Computed values

- W2Si3 (space group I4/mmm): r2SCAN meta-GGA formation energy -0.06 eV per atom
- AlLuTeO6 (space group P312): r2SCAN meta-GGA formation energy -2.57 eV per atom
- B20 rhodium germanide (space group P2_13): r2SCAN meta-GGA formation energy -0.49 eV per atom [experiment: RhGe (Pnma): formation enthalpy -113.8 kJ/mol (direct synthesis calorimetry)]
- iron oxyfluoride (FeOF) (space group Pnma): r2SCAN+U formation energy -1.98 eV per atom
- Ca4Al2Ge2O12 (space group P1): r2SCAN+rVV10 formation energy -2.73 eV per atom
- Mg4HfSnC2N8 (space group P2/m): GGA-PBEsol formation energy -0.78 eV per atom
- NiTe2O5 (space group C2/c): r2SCAN+U formation energy -1.15 eV per atom
- SrSnO3 (space group R-3): r2SCAN+rVV10 formation energy -2.49 eV per atom
- Pd3S (space group Cmcm): DFT-LDA formation energy -0.28 eV per atom
- VWO4 (space group P-421m): r2SCAN+U formation energy -2.32 eV per atom
- TiN2O2F6 (space group P-3m1): r2SCAN+rVV10 formation energy -1.96 eV per atom
- Sr9Cd4Bi8Te (space group Pbam): r2SCAN+rVV10 formation energy -0.97 eV per atom